Crystal & Symmetry & System & measured & Method & Result \\
\hline
Al7 P4 Sb3 & No. 160 & in the Ga7P4Sb3 lattice & - & rev-vdW-DF2 & calculated minimum direct band gap 0.450 eV \\
ordered Ba0.5Sr0.25Ca0.25S & No. 65 & - & - & RS-DDH & calculated minimum direct band gap 3.773 eV \\
Al2 C2 Ca1 & No. 164 & - & - & rSCAN & calculated minimum direct band gap 2.175 eV \\
In5GaP5As & P3m1 & - & - & HSE06 & calculated minimum direct band gap 0.929 eV \\
As4 O7 & No. 2 & - & - & r2SCAN & calculated minimum direct band gap 3.112 eV \\
Ba3In2O6 & I4/mmm & +1.5% shear strain between [110] and [001] & - & r²SCAN+SOC & calculated minimum direct band gap 1.980 eV \\
ordered Sn0.25Ge0.75O & No. 1 & +0.75% equibiaxial strain in (001) & - & DD-r²SCANH & calculated minimum direct band gap 3.180 eV \\
CaHgO2 & R-3m & - & - & MVS & calculated minimum direct band gap 3.373 eV \\
tetragonal scheelite bismuth vanadate & - & - & - & HISS & calculated minimum direct band gap 3.872 eV \\
elpasolite K2LiAlH6 & - & - & - & HSEsol & calculated minimum direct band gap 3.893 eV \\
brownmillerite Sr2In2O5 & - & +1.6% [100] uniaxial strain, lateral dimensions fixed & - & HSE06 & calculated minimum direct band gap 2.248 eV \\
Cs2KInI4 & P2/m & - & - & HSE06 & calculated minimum direct band gap 3.737 eV \\
hexagonal zinc telluride & No. 186 & +2% equibiaxial strain in (11-20) & ZnTe (P63mc): band gap 2.3 eV (nanostructure, micro-photoluminescence of single nanowires at room temperature) & HSE06 & calculated minimum direct band gap 1.905 eV; E(ε) − E(0) 6.533 meV atom⁻¹; mean in-plane stress σ∥ (positive = tensile) 1.786 GPa \\
molybdenum trioxide-II & - & (001)-plane biaxial strain: +4.5%, cell clamped out of plane & MoO3 (orthorhombic alpha-MoO3, Pnma): smallest direct gap 3.2 eV (nanostructure, diffuse reflectance spectroscopy) & rVV10 & calculated minimum direct band gap 2.922 eV \\
LiHfIrSi & F-43m & - & - & DD-r²SCANH & calculated minimum direct band gap 2.958 eV \\
B1 Li1 N2 Na2 & No. 139 & - & - & HSE06 & calculated minimum direct band gap 2.441 eV \\
F6 I1 Rb1 & No. 148 & in the CsIF6 lattice & - & HSE06 & calculated minimum direct band gap 5.137 eV \\
ordered CdS0.5Se0.5 & No. 160 & (0001)-plane biaxial strain: +3%, cell clamped out of plane & - & HSE06 & calculated minimum direct band gap 1.549 eV \\
K1 S3 Tl1 & No. 36 & sheared by +2.25% between the [001] and [010] axes & - & evGW@r²SCAN & calculated minimum direct band gap 2.465 eV \\
Pb3Hg2Se3Te2 & Cm & on the lattice of Cd3Hg2Se3Te2 & - & evGW0@r²SCAN & calculated minimum direct band gap 1.329 eV \\
MgPb4S5 & Immm & - & - & HSE06 & calculated minimum direct band gap 1.277 eV \\
ordered Sr0.5Ca0.5TiO3 & No. 26 & - & - & HSE06 & calculated minimum direct band gap 3.949 eV \\
S1 Se2 Sr3 & No. 164 & uniaxial [1-100] strain of -0.5% & - & HISS & calculated minimum direct band gap 4.091 eV; E(ε) − E(0) 0.163 meV atom⁻¹; uniaxial stress (tension positive) -0.354 GPa \\
HfGeO4 & Cmmm & +1% biaxial strain in the (001) plane & - & rMS-RPBEl & calculated minimum direct band gap 1.818 eV \\